Computed values

Be4SeTe3 in P-4m2, tetragonal by r2SCAN -> lattice constant a 3.925 angstrom, length of lattice vector c 11.05 angstrom, mass density 4.854 g/cm^3, average nearest-neighbor distance 2.385 angstrom, shortest bond length from Te to its first coordination sphere 2.430 angstrom, largest Te–ligand distance in the first coordination shell 2.434 angstrom
TiWTaC3 in Imm2 by PBEsol -> lattice constant a 3.078 angstrom, lattice parameter b 4.355 angstrom, length of lattice vector c 9.240 angstrom, mass density 12.03 g/cm^3, average nearest-neighbor distance 2.161 angstrom
PdAgSn4 in P4/mmm, tetragonal by r2SCAN -> lattice constant a 4.608 angstrom, length of lattice vector c 6.789 angstrom, mass density 7.938 g/cm^3, average nearest-neighbor distance 2.833 angstrom, average nearest-neighbor distance around Ag (CN = 8) 2.906 angstrom
TiO2 in P-3m1, trigonal by r2SCAN+D3(BJ) -> lattice constant a 2.967 angstrom, length of lattice vector c 4.529 angstrom, mass density 3.841 g/cm^3, average nearest-neighbor distance 1.961 angstrom, average nearest-neighbor distance around O (CN = 3) 1.961 angstrom [experiment: TiO2 (α): density = 4.14 g/cm³]
BeO in Pm-3n, cubic, at p = 10 GPa by r2SCAN -> lattice constant a 4.570 angstrom, mass density 2.611 g/cm^3, average nearest-neighbor distance 1.616 angstrom, shortest bond length from O to its first coordination sphere 1.616 angstrom, largest O–ligand distance in the first coordination shell 1.616 angstrom, relative volume variation -5.014 % [experiment: BeO (P63mc) at ambient pressure: density = 3000 kg/m³, or 3 g/cm³ (300 K)]
C49 HfSi2 by r2SCAN -> lattice constant a 3.656 angstrom, lattice parameter b 14.59 angstrom, length of lattice vector c 3.642 angstrom, mass density 8.024 g/cm^3, average nearest-neighbor distance 2.554 angstrom, shortest bond length from Hf to its first coordination sphere 2.692 angstrom [experiment: a = 3.672, b = 14.57, c = 3.641 Å (diffraction, on the paper's own axes), density = 7.98 g/cm³ (theoretical density)]
γ'-MoC in P63/mmc, at 4 GPa by r2SCAN -> lattice constant a 2.901 angstrom, length of lattice vector c 11.31 angstrom, mass density 8.700 g/cm^3, average nearest-neighbor distance 2.185 angstrom, shortest bond length from C to its first coordination sphere 2.178 angstrom, largest C–ligand distance in the first coordination shell 2.205 angstrom [experiment: MoC (γ', TiAs type, P63/mmc) at ambient pressure: a = 2.932, c = 10.97 Å (298 K); MoC (γ, hexagonal, P-6m2) at ambient pressure: density = 8.7 g/cm³]
Cu3AsSe4 in P-43m, at 0.5 GPa by r2SCAN -> lattice constant a 5.543 angstrom, mass density 5.668 g/cm^3, average nearest-neighbor distance 2.388 angstrom, shortest bond length from Se to its first coordination sphere 2.376 angstrom, largest Se–ligand distance in the first coordination shell 2.478 angstrom, relative volume variation -0.743 % [experiment: Cu3AsSe4 (I-42m) at ambient pressure: density = 5.61 g/cm³]
ScRh2Ge2 in I4/mmm, tetragonal by r2SCAN -> lattice constant a 4.037 angstrom, length of lattice vector c 10.16 angstrom, mass density 7.941 g/cm^3, average nearest-neighbor distance 2.554 angstrom, average nearest-neighbor distance around Sc (CN = 16) 3.173 angstrom
Ga5N2As2Sb in R3m, rhombohedral by r2SCAN -> lattice constant a 3.753 angstrom, length of lattice vector c 46.82 angstrom, mass density 5.655 g/cm^3, average nearest-neighbor distance 2.180 angstrom, shortest bond length from As to its first coordination sphere 2.356 angstrom, largest As–ligand distance in the first coordination shell 2.470 angstrom
Cu10InSn in C2/m, monoclinic by r2SCAN -> lattice constant a 7.742 angstrom, lattice parameter b 7.700 angstrom, length of lattice vector c 5.610 angstrom, mass density 9.188 g/cm^3, average nearest-neighbor distance 2.546 angstrom, conventional unit cell angle β 110.1 deg
LaIr2P2 in I4/mmm, tetragonal, at p = 6 GPa by r2SCAN -> lattice constant a 3.900 angstrom, length of lattice vector c 11.42 angstrom, mass density 11.20 g/cm^3, average nearest-neighbor distance 2.512 angstrom, mean bond length between the Ir site and its 4 nearest neighbours 2.351 angstrom
B6O in R-3m, rhombohedral, at p = 4 GPa by r2SCAN -> lattice constant a 5.352 angstrom, length of lattice vector c 12.19 angstrom, mass density 2.664 g/cm^3, average nearest-neighbor distance 1.568 angstrom, shortest bond length from O to its first coordination sphere 1.484 angstrom, largest O–ligand distance in the first coordination shell 1.484 angstrom [experiment: B6O (B4C type, R-3m) at ambient pressure: density = 2.65 g/cm³ (powder, calculated from cell for B12O2, X-ray density); B6O (R-3m) at ambient pressure: a = 5.374, c = 12.331 Å (diffraction)]
MgZn3O4 in Cmmm, orthorhombic, -0.8% axial strain in the [100] direction by r2SCAN -> lattice constant a 5.972 angstrom, lattice parameter b 8.549 angstrom, length of lattice vector c 3.017 angstrom, mass density 6.133 g/cm^3, average nearest-neighbor distance 2.116 angstrom, shortest bond length from O to its first coordination sphere 2.103 angstrom
LuCuO2 in R-3m by HSE06 -> lattice constant a 3.453 angstrom, length of lattice vector c 17.19 angstrom, mass density 7.596 g/cm^3, average nearest-neighbor distance 1.933 angstrom
CsMgCuSe2 in Cmme, orthorhombic by HSE06 -> lattice constant a 6.537 angstrom, lattice parameter b 14.78 angstrom, length of lattice vector c 6.125 angstrom, mass density 4.250 g/cm^3, average nearest-neighbor distance 2.632 angstrom, average nearest-neighbor distance around Cu (CN = 2) 2.285 angstrom
ZrNbN2 in C2/m by r2SCAN -> lattice constant a 4.498 angstrom, lattice parameter b 4.496 angstrom, length of lattice vector c 4.501 angstrom, mass density 7.740 g/cm^3, average nearest-neighbor distance 2.248 angstrom, average nearest-neighbor distance around Nb (CN = 6) 2.249 angstrom
AlB2N3 in P6_3mc, hexagonal, at p = 4 GPa by r2SCAN -> lattice constant a 2.735 angstrom, length of lattice vector c 13.54 angstrom, mass density 3.430 g/cm^3, average nearest-neighbor distance 1.592 angstrom, shortest bond length from Al to its first coordination sphere 1.755 angstrom, largest Al–ligand distance in the first coordination shell 1.874 angstrom
TiMo7 in P4/mmm by r2SCAN -> lattice constant a 4.448 angstrom, length of lattice vector c 6.309 angstrom, mass density 9.573 g/cm^3, average nearest-neighbor distance 2.724 angstrom, shortest bond length from Mo to its first coordination sphere 2.721 angstrom, largest Mo–ligand distance in the first coordination shell 2.732 angstrom
Ti3FeRh2 in P4/mmm, tetragonal by r2SCAN -> lattice constant a 2.939 angstrom, length of lattice vector c 9.759 angstrom, mass density 7.981 g/cm^3, average nearest-neighbor distance 2.612 angstrom, average nearest-neighbor distance around Fe (CN = 8) 2.555 angstrom
PdCd in Pnma, orthorhombic by r2SCAN -> lattice constant a 5.137 angstrom, lattice parameter b 4.682 angstrom, length of lattice vector c 5.663 angstrom, mass density 10.67 g/cm^3, average nearest-neighbor distance 2.812 angstrom
BaCaIrGa in R3m, rhombohedral by r2SCAN -> lattice constant a 4.321 angstrom, length of lattice vector c 24.31 angstrom, mass density 5.569 g/cm^3, average nearest-neighbor distance 2.851 angstrom
Y2CSe in R-3m by r2SCAN -> lattice constant a 3.770 angstrom, length of lattice vector c 19.70 angstrom, mass density 5.521 g/cm^3, average nearest-neighbor distance 2.645 angstrom, average nearest-neighbor distance around Se (CN = 6) 2.924 angstrom
Ca3InO in Pm-3m, cubic by r2SCAN -> lattice constant a 4.862 angstrom, mass density 3.627 g/cm^3, average nearest-neighbor distance 2.633 angstrom, shortest bond length from In to its first coordination sphere 3.438 angstrom, largest In–ligand distance in the first coordination shell 3.438 angstrom
Ti2RuSi2 in Immm, orthorhombic, biaxial ε_∥ = -0.8%, (001) plane by r2SCAN -> lattice constant a 3.744 angstrom, lattice parameter b 5.048 angstrom, length of lattice vector c 7.669 angstrom, mass density 5.796 g/cm^3, average nearest-neighbor distance 2.442 angstrom, shortest bond length from Ru to its first coordination sphere 2.326 angstrom
Pb2O3 in P2_1/c, monoclinic, at p = 4 GPa by r2SCAN -> lattice constant a 7.490 angstrom, lattice parameter b 5.608 angstrom, length of lattice vector c 7.741 angstrom, mass density 10.27 g/cm^3, average nearest-neighbor distance 2.168 angstrom, shortest bond length from Pb to its first coordination sphere 2.099 angstrom [experiment: Pb2O3 (monoclinic, P21/c) at ambient pressure: density = 9.95 g/cm³]
AuGaTe2 in P1, triclinic, biaxial ε_∥ = +0.5%, (001) plane by r2SCAN+D3(BJ) -> lattice constant a 4.361 angstrom, lattice parameter b 7.536 angstrom, length of lattice vector c 8.154 angstrom, mass density 7.311 g/cm^3, average nearest-neighbor distance 2.576 angstrom, shortest bond length from Au to its first coordination sphere 2.506 angstrom
SnSe in Fmm2, orthorhombic, at p = 1 GPa by rVV10 -> lattice constant a 6.068 angstrom, lattice parameter b 12.62 angstrom, length of lattice vector c 6.068 angstrom, mass density 5.652 g/cm^3, average nearest-neighbor distance 2.774 angstrom, shortest bond length from Se to its first coordination sphere 2.774 angstrom [experiment: SnSe (Pnma) at ambient pressure: density = 6.18 g/cm³ (theoretical (fully dense) density)]
rock-salt GaTe in Fm-3m by r2SCAN -> lattice constant a 5.852 angstrom, mass density 6.539 g/cm^3, average nearest-neighbor distance 2.926 angstrom, average nearest-neighbor distance around Ga (CN = 6) 2.926 angstrom [experiment: GaTe (monoclinic, C2/m): density = 5.44 g/cm³]
cubic BAs in F-43m by r2SCAN -> lattice constant a 4.787 angstrom, mass density 5.192 g/cm^3, average nearest-neighbor distance 2.073 angstrom, shortest bond length from As to its first coordination sphere 2.073 angstrom, largest As–ligand distance in the first coordination shell 2.073 angstrom [experiment: a = 4.777 Å (cubic, 298 K), density = 5.22 g/cm³]
Y3InN in Pm-3m, cubic by r2SCAN -> lattice constant a 4.810 angstrom, mass density 5.902 g/cm^3, average nearest-neighbor distance 2.604 angstrom, shortest bond length from Y to its first coordination sphere 2.405 angstrom, largest Y–ligand distance in the first coordination shell 2.405 angstrom
Ta2W2Mo in I4mm, tetragonal by r2SCAN -> lattice constant a 3.205 angstrom, length of lattice vector c 16.10 angstrom, mass density 16.57 g/cm^3, average nearest-neighbor distance 2.756 angstrom, shortest bond length from W to its first coordination sphere 2.723 angstrom, largest W–ligand distance in the first coordination shell 3.275 angstrom